DFT results

We ran DFT (LDA) on Cs2PdF6 in P-3m1 and found that its orientationally averaged electronic relative permittivity ε<sub>r</sub>,∞ is 2.662, its long-wavelength refractive index n<sub>∞</sub> averaged over polarisation directions is 1.632 and its birefringence (n<sub>e</sub> − n<sub>o</sub>) is -0.036. When tetragonal NbRu<sub>2</sub>Cu in P4/mmm, no. 123 is calculated with SOGGA, the DOS within ~0.2 eV of E<sub>F</sub> is 0.986 states/eV per atom and the Fermi-surface average of v<sub>F</sub> is 3.219 10⁵ m/s. When Hf3Pd3Cu2AuIn3 in Imm2 is calculated with PET-OMAD-S (machine-learned potential), the speed of sound (shear waves, polycrystal) is 1.715 km/s and the Debye temperature Θ<sub>D</sub> from the average sound velocity is 224.0 K. When Zn3AsClI2 in Pm, #6 is calculated with DFT-PBEsol, the volume is 28.1 Å3/atom. We ran DFT-HSE06 on AgH3NI in P21/m and found that its calculated band gap is 3.15 eV. We ran GW (G₀W₀@PBEsol) on tetragonal Rb<sub>2</sub>TeBr<sub>4</sub> in I4/mmm, no. 139 and found that its calculated lowest direct bandgap is 3.935 eV. We ran DFT-r2SCAN on tetragonal PbSnAs<sub>2</sub> in I-42d, no. 122 (remark: doubtful: it relaxed to a cell whose proportions differ from the given one's by over 8%) and found that its second-order elastic constant C<sub>11</sub> is 88.17 GPa, its second-order elastic constant C<sub>12</sub> is 50.51 GPa, its second-order elastic constant C<sub>13</sub> is 32.85 GPa, its second-order elastic constant C<sub>33</sub> is 21.12 GPa and its second-order elastic constant C<sub>44</sub> is 14.23 GPa. When orthorhombic Sn<sub>3</sub>ZnSe<sub>4</sub> in Amm2, no. 38 (on the lattice of Cd3ZnSe4) is calculated with DFT-r2SCAN (remark: without LO-TO splitting), the ω<sub>max</sub>(Γ) is 221 cm-1. We ran DFT-HSE06 on tetragonal RuCuGa in P4/nmm, no. 129 (remark: without LO-TO splitting) and found that its ω<sub>max</sub>(Γ) is 257 cm-1. When As1 Bi1 Cd2 K1 Na1 in No. 44 is calculated with DFT-PBEsol, the volume is 28.3 Å3/atom. We ran DFT-r2SCAN on rhombohedral CaGa<sub>2</sub>P<sub>2</sub>O<sub>7</sub> in R32, no. 155 and found that its calculated band gap is 4.08 eV. We ran DFT (LDA) on monoclinic SnNb<sub>2</sub>O<sub>6</sub> in C2/c, no. 15 and found that its calculated lowest direct bandgap is 1.741 eV. We ran DFT-PBEsol on cubic Y<sub>2</sub>AgSn in Fm-3m, no. 225 (remark: without LO-TO splitting) and found that its ω<sub>max</sub>(Γ) is 155 cm-1. When monoclinic PdAu in Cm, no. 8 is calculated with DFT-PBEsol, the DOS within ~0.4 eV of E<sub>F</sub> is 0.968 states/eV per atom, the Γ-point frequency of the computational cell's topmost phonon branch is 194.1 cm-1 and the mixing energy relative to Pd and Au in the P63/mmc structure is -77.80 meV per atom. When tetragonal ZrTaPt in P4/nmm, no. 129 is calculated with PET-OMat-S (machine-learned potential), the second-order elastic constant C<sub>44</sub> is 61.87 GPa, the Hill-averaged Poisson ratio is 0.377, the aggregate compressional wave velocity V<sub>P</sub> is 3.877 km/s, the speed of sound (shear waves, polycrystal) is 1.723 km/s and the Debye temperature Θ<sub>D</sub> from the average sound velocity is 216.4 K. We ran DFT-HSE06 on BeMg4S4Te in R3m and found that its volume is 22.9 Å3/atom. When orthorhombic BaPtInSn<sub>2</sub> in Imm2, no. 44 is calculated with optB88-vdW, the volume is 27.6 Å3/atom. We ran DFT-r2SCAN on monoclinic CaZrSi<sub>2</sub>O<sub>7</sub> in C2, no. 5 and found that its ρ<sub>calc</sub> is 3.638 g/cm3, its mean distance to the closest neighbouring atom is 1.725 angstrom, its unit cell dimension a is 6.855 angstrom, its b is 8.678 angstrom, its unit-cell parameter c is 4.690 angstrom and its β (conventional cell) is 101.5 °. When it is measured, the density is 3.62 g/cm³ (gittinsite, calculated from X-ray cell) and a = 6.852 Å (single crystal, single-crystal X-ray diffraction, on the paper's own axes). When Nb2ZnCl6 in C2/m is calculated with rVV10, the bulk modulus K is 36 GPa. We ran SevenNet-0 (machine-learned potential) on trigonal In<sub>3</sub>Al<sub>2</sub>GaSb<sub>6</sub> in P31m, no. 157 (-0.75% biaxial strain in the (0001) plane) and found that its volume is 33.0 Å3/atom. When triclinic In<sub>5</sub>GaAs<sub>3</sub>PSb<sub>2</sub> in P1, no. 1 (+2.4% biaxial strain in the (010) plane, other dimensions held) is calculated with DFT-r2SCAN, the elastic strain energy is 11.55 meV per atom and the ⟨σ<sub>∥</sub>⟩ (tension positive) is 2.565 GPa. We ran DFT-HSE06 on trigonal Zr<sub>2</sub>NbN<sub>3</sub> in P-3m1, no. 164 and found that its calculated band gap is 0.00 eV. When zircon-type BiVO<sub>4</sub> (+0.8% uniaxial strain along [100]) is calculated with DFT-r2SCAN, the elastic strain energy is 0.492 meV per atom and the tension-positive uniaxial stress is 1.348 GPa. When tetragonal AgPF<sub>4</sub> in P4/mmm, no. 123 is calculated with DFT-PBEsol, the volume is 12.3 Å3/atom. When Ca3SnTe4 in I-42m is calculated with DFT-r2SCAN, the average electron effective mass is 0.72 m0. When Ti3Ta6MoW2 in Immm is calculated with PET-OMAD-S (machine-learned potential), the G<sub>VRH</sub> is 41.77 GPa, the E<sub>VRH</sub> is 115.7 GPa, the Γ-point frequency of the computational cell's topmost phonon branch is 222.9 cm-1, the mixing enthalpy with respect to Immm TiTa<sub>2</sub>Mo and Immm TiTa<sub>2</sub>W is 0.883 meV per atom, the Hill-averaged Poisson ratio is 0.385 and the aggregate compressional wave velocity V<sub>P</sub> is 4.001 km/s. We ran PET-MAD-S 1.6+D3(BJ) (machine-learned potential) on tetragonal AcZn<sub>2</sub>PN<sub>4</sub> in I-42m, no. 121 (+2.25% biaxial strain in the (100) plane, other dimensions held) and found that its elastic strain energy is 13.25 meV per atom and its ⟨σ<sub>∥</sub>⟩ (tension positive) is 7.288 GPa. We ran DFT-r2SCAN on Fe3PbGe2 in P-6m2 and found that its ρ<sub>calc</sub> is 8.552 g/cm3, its mean distance to the closest neighbouring atom is 2.537 angstrom, its unit cell dimension a is 5.111 angstrom, its unit-cell parameter c is 4.463 angstrom and its mean bond length between the Ge site and its 6 nearest neighbours is 2.597 angstrom. When monoclinic RbAg<sub>2</sub>AuS<sub>2</sub> in C2/m, no. 12 is calculated with DFT-HSE06, the unit cell dimension a is 10.59 angstrom, the b is 5.878 angstrom, the unit-cell parameter c is 5.990 angstrom, the ρ<sub>calc</sub> is 5.010 g/cm3, the mean distance to the closest neighbouring atom is 2.574 angstrom and the mean bond length at the Rb site for 18-fold coordination is 4.066 angstrom. When rhombohedral Hf<sub>2</sub>Pt<sub>2</sub>GeSn in R3m, no. 160 is calculated with MGGAC, the calculated lowest direct bandgap is 1.583 eV. When cubic Hf<sub>3</sub>TaO in Pm-3m, no. 221 (+3% uniaxial strain along [110]) is calculated with HISS+SOC, the volume is 17.7 Å3/atom. When rhombohedral NbAl<sub>4</sub> in R-3m, no. 166 is calculated with DFT-PBEsol, the bulk modulus K is 106 GPa.